At the hybrid DFT (HSE06) level, tetragonal Os₂Si₃ [P4̄c2] shows an average volume per atom of 13.9 Å^3/atom. Experimentally, it has a volume of 13.75 Å³/atom (diffraction). According to DFT (r2SCAN), tetragonal ZnZrN₂ [I4₁/amd] has an average volume per atom of 11.6 Å^3/atom. At the DFT (r2SCAN) level, tetragonal KMgP [P4/nmm] shows an average volume per atom of 24.9 Å^3/atom. According to r²SCAN+U+rVV10, monoclinic CoSeO₃·H₂O [P2₁/c] has an average volume per atom of 10.8 Å^3/atom. At the vdW-DF-cx level, Tl2Ag2GeTe4 [Fmm2] shows an average volume per atom of 28.7 Å^3/atom. According to r²SCAN+rVV10, mitscherlichite (K₂CuCl₄·2H₂O) has an average volume per atom of 16.2 Å^3/atom. Experimentally, it has a volume of 17.06 Å³/atom (diffraction). According to DFT (r2SCAN), BaGd2O4 [Pnma] has an average volume per atom of 16.1 Å^3/atom. At the DFT (r2SCAN) level, antifluorite Sr₂Si shows an average volume per atom of 37.0 Å^3/atom. Experiment gives Sr2Si (Pnma) a volume of 33.35 Å³/atom (diffraction). According to DFT (r2SCAN), hexagonal LaAu₂ [P6/mmm] has an average volume per atom of 24.3 Å^3/atom. At the DFT (r2SCAN) level, monoclinic ScNb₂O₆ [P2₁/c] shows an average volume per atom of 11.9 Å^3/atom. At the DFT (r2SCAN) level, HfW7 [Im-3m] shows an average volume per atom of 16.3 Å^3/atom. According to r²SCAN+rVV10, monoclinic K₂Sn₂S₅ [C2/c] has an average volume per atom of 26.1 Å^3/atom. According to DFT (r2SCAN), Hf₂AlC MAX phase [P6₃/mmc] has an average volume per atom of 16.5 Å^3/atom. At the r²SCAN+rVV10 level, trigonal Hf₂(CN₂)N₂ [P3̄m1] shows an average volume per atom of 12.2 Å^3/atom. At the r²SCAN+rVV10 level, rhombohedral Cu₉S₅ [R3̄m] shows an average volume per atom of 14.5 Å^3/atom. Experiment gives Cu9S5 (R-3m) a volume of 15.33 Å³/atom (diffraction). According to DFT (r2SCAN), orthorhombic Hg₂Cd₃SeS₄ [Imm2] has an average volume per atom of 26.3 Å^3/atom. At the DFT (r2SCAN) level, chalcopyrite BeSiP₂ shows an average volume per atom of 16.7 Å^3/atom. At the r²SCAN+U level, RbYMnWO6 [P21] shows an average volume per atom of 14.2 Å^3/atom. At the DFT (r2SCAN) level, orthorhombic HfSnO₄ [Cmmm] shows an average volume per atom of 12.3 Å^3/atom. According to HSEsol, BaGe2 [Pnma] has an average volume per atom of 29.3 Å^3/atom. In experiments on BaGe2 (I41/amd), the volume is 27.93 Å³/atom (diffraction). At the DFT (r2SCAN) level, tetragonal V₈Ga [I4/mmm] shows an average volume per atom of 13.6 Å^3/atom. According to DFT (r2SCAN), monoclinic InZr₂Te₄ [P2/m] has an average volume per atom of 34.1 Å^3/atom. At the DFT (r2SCAN) level, ScZr2N3 [P-3m1] shows an average volume per atom of 11.8 Å^3/atom. According to DFT (r2SCAN), Mg4PdPt [I422] has an average volume per atom of 18.7 Å^3/atom.